## Mo3 Re1 S8 (#25), neutral antisite sulfur on the molybdenum sublattice (site 3 of 3), 24-atom supercell
rev-vdW-DF2 results
density of states N(E) averaged over approximately EF ± 0.4 eV: 0.405 states/eV per atom

## N4 Ti3 Zr1 (#12), lead substituting for titanium (site 1 of 2), dopant: Pb, 16.7%
r2SCAN results
density of states N(E) averaged over approximately EF ± 0.4 eV: 0.324 states/eV per atom

## HfTa2NbC3 (R3m)
PBE results
density of states N(E) averaged over approximately EF ± 0.4 eV: 0.417 states/eV per atom

## Ge1 S1 Se1 (#164), hafnium substituting for germanium (next to 6 S), 1 out of 8
LDA results
density of states N(E) averaged over approximately EF ± 0.4 eV: 0.245 states/eV per atom

## AuSn2In2 (C222), As substituting for In (site 2 of 2), 8.33% As
PBEsol results
density of states N(E) averaged over approximately EF ± 0.4 eV: 0.411 states/eV per atom

## Si2 Y1 (#191)
PBEsol results
density of states N(E) averaged over approximately EF ± 0.4 eV: 0.520 states/eV per atom

## Se1 Te1 Ti1 (#187), phosphorus substituting for tellurium, 1 out of 8
optB88-vdW results
density of states N(E) averaged over approximately EF ± 0.4 eV: 0.676 states/eV per atom

## S (#123)
PBE results
density of states N(E) averaged over approximately EF ± 0.4 eV: 0.498 states/eV per atom

## C14 Laves phase NbFe2 (#194)
r2SCAN results
density of states N(E) averaged over approximately EF ± 0.4 eV: 1.014 states/eV per atom
spin polarization near EF: 10.95 %
highest spin moment of any atom: 2.249 μB

## Mo1 N1 (#194)
LDA results
density of states N(E) averaged over approximately EF ± 0.4 eV: 0.446 states/eV per atom

## Ba1 Ca2 Nb4 O12 Sr1 (#107)
LDA results
density of states N(E) averaged over approximately EF ± 0.4 eV: 0.252 states/eV per atom

## Hf1 N5 Ti4 (#166), neutral nitrogen vacancy (site 1 of 3), 40-atom supercell
PBE results
density of states N(E) averaged over approximately EF ± 0.4 eV: 0.407 states/eV per atom

## Co1 Ni3 Si8 (#47), neutral nickel vacancy (site 2 of 2), 24-atom supercell
PBEsol results
density of states N(E) averaged over approximately EF ± 0.4 eV: 0.262 states/eV per atom

## Al2 Cu1 Ni1 (#123), gold substituting for copper, dopant: Au, 12.5%
PBEsol results
remark: doubtful: the average over energy may be far from the value at the Fermi level itself, and can even change the other way
density of states N(E) averaged over approximately EF ± 0.4 eV: 0.240 states/eV per atom

## Be (#194), neutral boron at an interstitial site, 72-atom supercell
r2SCAN results
density of states N(E) averaged over approximately EF ± 0.4 eV: 0.077 states/eV per atom

## Sn2Si3C2Ge3 (P1), Ga substituting for Sn (site 1 of 2), 1 in 6
PBE results
density of states N(E) averaged over approximately EF ± 0.4 eV: 0.114 states/eV per atom

## Cu4SbAs (P4mm), neutral Cu vacancy (next to 2 As, 8 Cu and 2 Sb), 24-atom cell
PBE results
density of states N(E) averaged over approximately EF ± 0.4 eV: 0.343 states/eV per atom

## Cl1 O1 V1 (#59)
LDA results
density of states N(E) averaged over approximately EF ± 0.4 eV: 0.797 states/eV per atom
spin polarization near EF: 98.03 %
highest spin moment of any atom: 1.480 μB
expt.: ordered moment = 1.3 μB (for V, roughly, at 2 K, by neutron diffraction, on a powder)

## Hf1 O8 Ti2 W1 (#35)
PBEsol results
density of states N(E) averaged over approximately EF ± 0.4 eV: 0.419 states/eV per atom
spin polarization near EF: 29.39 %
highest spin moment of any atom: 0.610 μB

## Hf1 Ti2 W8 Zr1 (#156), niobium substituting for titanium (next to 1 Hf, 3 Ti and 12 W), dopant: Nb, 25%
PBE results
density of states N(E) averaged over approximately EF ± 0.4 eV: 0.586 states/eV per atom

## Ag4 Al1 (#166), indium substituting for silver (next to 9 Ag and 3 Al), dopant: In, 3.57%
LDA results
density of states N(E) averaged over approximately EF ± 0.4 eV: 0.295 states/eV per atom

## Ni1 Si1 Ti1 (#129), vanadium substituting for titanium, dopant: V, 25%
LDA results
density of states N(E) averaged over approximately EF ± 0.4 eV: 0.719 states/eV per atom

## alpha-Sn, neutral native tin interstitial, 32-atom supercell
r2SCAN results
density of states N(E) averaged over approximately EF ± 0.4 eV: 0.102 states/eV per atom

## TaMoS2Se2 (P-6m2), neutral Se-on-Mo antisite, 24-atom cell
PBE results
density of states N(E) averaged over approximately EF ± 0.4 eV: 0.514 states/eV per atom

## C1 Si7 (#115), neutral carbon vacancy, 32-atom supercell
SCAN results
density of states N(E) averaged over approximately EF ± 0.4 eV: 0.071 states/eV per atom

## C3 Ge2 Si5 (#119), indium substituting for silicon (site 3 of 3), dopant: In, 10%
r2SCAN results
density of states N(E) averaged over approximately EF ± 0.4 eV: 0.131 states/eV per atom

## Hf3CN2 (P21/m), neutral C vacancy, 24-atom cell
PBEsol results
density of states N(E) averaged over approximately EF ± 0.4 eV: 0.269 states/eV per atom

## As1 Hf2 P1 Ru2 (#174), lead substituting for arsenic (next to 6 Hf and 3 Ru), 1 out of 6
PBE results
density of states N(E) averaged over approximately EF ± 0.4 eV: 0.493 states/eV per atom

## LiBi (P4/mmm)
PBEsol results
density of states N(E) averaged over approximately EF ± 0.4 eV: 0.303 states/eV per atom

## Al2 P1 Sb1 Zr4 (#6)
PBE results
density of states N(E) averaged over approximately EF ± 0.4 eV: 0.396 states/eV per atom

## IrPd2Ni3Si3 (Amm2)
r2SCAN+rVV10 results
density of states N(E) averaged over approximately EF ± 0.4 eV: 0.371 states/eV per atom

## Ge4 Si1 Sn1 (#156), neutral antisite tin on the germanium sublattice (next to 3 Ge and 1 Sn), 24-atom supercell
r2SCAN results
density of states N(E) averaged over approximately EF ± 0.4 eV: 0.051 states/eV per atom